First-principles data

YAl2N3 (space group Cmc21) by PET-OMAD-S (machine-learned potential) → V/N 12.4 Å^3/atom
LaNi₃Cu₂ (space group P6/mmm, hexagonal), -2.4% biaxial strain in the (0001) plane by HSE06 → theoretical band gap 0.00 eV [measured: unstrained LaNi3Cu2 (Haucke compound, P6/mmm): band gap 0 eV (a metal, no gap)]
KTaN₂ (space group I4̄2d, tetragonal) by PET-MAD-S 1.6 (machine-learned potential) → V/N 18.5 Å^3/atom
CoNiCuAl₂ (space group P3m1, trigonal) by HISS → theoretical band gap 0.00 eV
Mg₂ZrTiO₆ (space group C2/m, monoclinic) by SevenNet-0 (machine-learned potential) → ΔE_f -2.91 eV/atom
NbPt (space group Amm2, orthorhombic), -0.5% uniaxial strain along [001] by PBEsol (remark: without LO-TO splitting) → maximum zone-center phonon frequency (no LO-TO splitting) 225 cm⁻¹
C₃Si₁₁ (space group R3m, rhombohedral) by HSE06 (remark: doubtful: it includes the strain energy of another functional's geometry) → ΔE_f 0.32 eV/atom
Mg₂Zr₃In₃ (space group C222, orthorhombic) by HSE12s → density of states within about 0.4 eV of the Fermi energy 0.675 states/eV per atom
ordered Mg₀.₅Cd₀.₅Cu (space group Fm3̄m, cubic) by MACE-MPA-0 (machine-learned potential) → compression modulus 77 GPa
NaAgTe (space group P6₃/mmc, hexagonal) by SevenNet-l3i5 (machine-learned potential) → modulus of rigidity (Hill average) 10.47 GPa, modulus of elasticity (Hill average) 28.12 GPa, elastic constant C11 70.91 GPa, elastic constant C12 44.38 GPa, elastic constant C13 18.10 GPa, elastic constant C33 23.98 GPa
Pb3SnS4 (space group C2/m) by HSE03 → theoretical E_g (direct) 0.399 eV
LaPdMnGe₂ (space group I4̄m2, tetragonal) by r2SCAN → density of states within about 0.2 eV of the Fermi energy 0.313 states/eV per atom, spin polarization around the Fermi energy 12.40 %, largest single-site spin moment (m_max) 3.983 μB
zirconium monosulfide (space group P4/nmm, tetragonal), +2% biaxial strain in the (001) plane by HSE06 → density of states within about 0.2 eV of the Fermi energy 0.520 states/eV per atom, average in-plane stress (tensile positive) 4.273 GPa
LiCd₂GaS₄ (space group I4̄2m, tetragonal), +1.5% biaxial strain in the (001) plane by PET-OMat-S (machine-learned potential) (remark: without LO-TO splitting) → maximum zone-center phonon frequency (no LO-TO splitting) 318 cm⁻¹
LaLiAuAg (space group R3m) by r²SCAN+SOC → V/N 22.4 Å^3/atom
CaAgZn₂ (space group R3̄m, rhombohedral) by r2SCAN → V/N 21.3 Å^3/atom
barium indate (space group P4/mmm, tetragonal) by LDA → theoretical band gap 0.17 eV [measured: Ba2In2O5 (Ima2): optical gap 2.94 eV (at an unstated temperature, by diffuse reflectance spectroscopy, on a polycrystal)]
Pb2ZnO2I2 (space group C2/m), on the lattice of Pb2CdO2I2 by LDA → minimum optical phonon frequency ω_min at the Γ point (imaginary modes negative) 44.23 cm⁻¹
Be₂Cd₂Se₃S (space group Cm, monoclinic) by r2SCAN → m_e* 0.20 m₀
Ta₂RhNiCu₂Al₂ (space group P4̄m2, tetragonal) by HSE12s → V/N 13.9 Å^3/atom
Cd3SnTe4 (space group I-42m) by PET-OMat-S (machine-learned potential) → ΔE_f -0.35 eV/atom
Rb₂SnBrI₃ (space group Immm, orthorhombic) by HLE16 → m_e* 0.21 m₀
MgHfIrGa (space group F4̄3m, cubic) by r2SCAN → low-frequency dielectric constant 32.6
ordered Hf₀.₇₅Ti₀.₂₅C (space group Pmmm, orthorhombic) by r2SCAN → density of states within about 0.2 eV of the Fermi energy 0.114 states/eV per atom, modulus of rigidity (Hill average) 192.0 GPa, modulus of elasticity (Hill average) 459.4 GPa, VRH Poisson's ratio 0.196, polycrystalline longitudinal sound velocity 6.800 km s⁻¹, v_t (polycrystal) 4.180 km s⁻¹
Ba₂CdCu (space group R3m, rhombohedral) by HSE06 (remark: without LO-TO splitting) → maximum zone-center phonon frequency (no LO-TO splitting) 130 cm⁻¹
PbBi₂ZrO₆ (space group R3, rhombohedral) by r2SCAN → ΔE_f -1.91 eV/atom
Sc2TeS (space group R-3m) by optB88-vdW → V/N 21.3 Å^3/atom
TiAs₂S₆ (space group R3, rhombohedral), -0.75% biaxial strain in the (0001) plane by r²SCAN+D3(BJ) → minimum optical phonon frequency ω_min at the Γ point (imaginary modes negative) 100.3 cm⁻¹
Na₂InPS₄ (space group I4̄2m, tetragonal) by HSE06 → theoretical E_g (direct) 3.223 eV, directional harmonic mean hole mass ⟨1/m_h*⟩⁻¹ 1.285 m₀
IrAg₃ (space group Cmmm, orthorhombic), on the lattice of IrRh3 by PBEsol → dimensionless electron–phonon coupling λ_el-ph 0.224, electron mean free path λ (300 K) 17.53 nm
cubic Hf3N4 (space group I-43d) by r2SCAN → low-frequency dielectric constant 40.9 [measured: Hf3N4 (amorphous): static permittivity 30 (film, grown by atomic layer deposition)]
Ga6P2AsSb3 (space group P3m1), +1.2% uniaxial strain along [0001] by PBEsol → V/N 24.8 Å^3/atom